When SiSn in Cm, no. 8 (pressure: 3 GPa) is calculated with GFN1-xTB (tight binding) (remark: doubtful: this method may have relaxed the cell to another structure than the given one; without LO-TO splitting), the highest Γ-point phonon frequency is 510 cm^-1. We ran WC on CsLi2F3 in Immm, no. 71 and found that its calculated lowest direct band-gap energy E_dir is 7.399 eV. When Ga4AlAs3Sb2 in R3m, no. 160 is calculated with GAM, the softest optical mode frequency at q = 0 (negative if unstable) is 39.51 cm^-1. When AlSnS2 in I4/mcm is calculated with MACE-MPA-0 (machine-learned potential), the elastic tensor component C44 is 11.46 GPa, the Poisson's ratio from the Hill-averaged bulk and shear moduli is 0.286, the polycrystalline longitudinal elastic wave velocity vl is 3.929 km/s, the S-wave velocity of the polycrystalline material is 2.149 km/s and the elastic-constant Debye temperature TD is 247.8 K. We ran LDA on TiAu2Sn in P4/mmm, no. 123 and found that its electronic density of states near the Fermi level (within about 0.2 eV) is 0.665 states/eV per atom and its mean Fermi speed is 3.911 10⁵ m/s. When B3 MgTe ([001] axis strained uniaxially by +0.8%) is calculated with r²SCAN, the energy relative to the unstrained structure is 0.173 meV/atom and the σ (uniaxial, tension positive) is 0.194 GPa. When HgPb2ZnTe4 in C2/m (on the lattice of HgSn2ZnTe4) is calculated with r²SCAN (remark: without LO-TO splitting), the highest Γ-point phonon frequency is 126 cm^-1. We ran PET-OMAD-S (machine-learned potential) on MoPt2 in Immm, no. 71 ([010] axis strained uniaxially by -1%) and found that its atomic volume is 15 A^3/atom. Experimentally, unstrained MoPt2 (Immm) has a volume of 15.06 Å³/atom (diffraction). We ran r²SCAN on Cd2GaAl2 in P2/m and found that its calculated band gap is 0.0 eV. When TiRuC in Pmn2_1, no. 31 is calculated with HSE12+SOC, the calculated band gap is 0.0 eV. When Y2VAsO8 in I-4m2, no. 119 is calculated with HLE16 (remark: doubtful), the harmonic mean of the directional hole effective masses is 4.951 m_e. When Ir2Cu2Pd in R-3m, no. 166 is calculated with HSE06, the electronic density of states near the Fermi level (within about 0.2 eV) is 0.565 states/eV per atom. When La6As3P in Cm, no. 8 ([100] axis strained uniaxially by +1.5%) is calculated with SevenNet-0 (machine-learned potential), the softest optical mode frequency at q = 0 (negative if unstable) is 52.00 cm^-1. We ran r²SCAN+D3(BJ)-ATM on MgCdZn2Te4 in R3m, no. 160 (remark: without LO-TO splitting) and found that its highest Γ-point phonon frequency is 282 cm^-1. We ran LDA on Sc2O3 in R-3, no. 148 (remark: doubtful: it includes the strain energy of another functional's geometry) and found that its formation energy per atom is -3.9 eV/atom. In experiments on Sc2O3 (Ia-3), the formation enthalpy is -1908.7 kJ/mol (298 K). We ran HSE06 on Ga4PAsSb2 in Amm2, no. 38 and found that its formation energy per atom is -0.3 eV/atom. When ZrNi4Sn in F-43m is calculated with LDA (VWN), the electronic density of states near the Fermi level (within about 0.2 eV) is 0.988 states/eV per atom. When Fe2PtPd in P4/mmm, no. 123 is calculated with BLYP+SOC, the electronic density of states near the Fermi level (within about 0.2 eV) is 0.713 states/eV per atom, the highest spin moment of any atom is 2.859 μB and the maximum absolute local orbital moment is 0.094 μB. We ran vdW-DF2 on TiAg5 in P4/mmm, no. 123 and found that its formation energy per atom is 0.0 eV/atom. We ran r²SCAN on LaGeN2F in Cmcm, no. 63 and found that its D_calc is 5.390 g/cm^3, its average nearest-neighbor distance is 2.031 angstrom, its lattice parameter along the a axis is 3.718 angstrom, its unit-cell parameter b is 11.00 angstrom, its unit-cell edge length c is 7.791 angstrom and its mean nearest-neighbour (NN) distance of germanium for a coordination number of 2 is 1.681 angstrom. When Sn6SiS6O2 in Imm2, no. 44 is calculated with r²SCAN+rVV10, the formation energy per atom is -0.8 eV/atom. We ran LDA on kotulskite (PdTe) (+1% (0001) biaxial strain) and found that its electronic density of states near the Fermi level (within about 0.2 eV) is 0.506 states/eV per atom, its mean Fermi speed is 5.949 10⁵ m/s, its energy relative to the unstrained structure is 2.287 meV/atom and its mean in-plane normal stress in the tension-positive convention is 1.893 GPa. We ran r²SCAN+D4 on SrMg2P2O8 in R-3 (remark: doubtful) and found that its harmonic mean of the directional hole effective masses is 2.403 m_e. We ran LDA on HfPdCuSn2 in I-4m2 and found that its electronic density of states near the Fermi level (within about 0.2 eV) is 0.368 states/eV per atom.